| Compound | Space group | Case | experiment | Functional | Calculated direct band gap [eV] |
|---|---|---|---|---|---|
| Ag4Zn2Si2SeSTe6 | P1 | - | - | vdW-DF-C09 | 0.228 |
| In3Ga3Se4Te2 | Cm | - | - | HSE06+D3(BJ) | 1.203 |
| Al₆BAs₇ | #160 | - | - | evGW0@r²SCAN | 1.306 |
| SnSi₃S₈ | #5 | - | - | PBEsol | 2.135 |
| Mg3MoN4 | Pmn21 | +0.75% biaxial strain in the (010) plane | - | r2SCAN | 3.526 |
| aluminum niobium oxide (AlNbO₄) | #18 | -0.5% (100) biaxial strain | - | GW (G₀W₀@r²SCAN) | 4.214 |
| SbS₂ | #12 | - | - | HSE06+D3 | 1.487 |
| orthorhombic tridymite (SiO2) | C2221 | - | SiO2 (P42/mnm): optical gap 8.75 eV (single crystal, 290 K, optical absorption threshold) | LDA | 5.433 |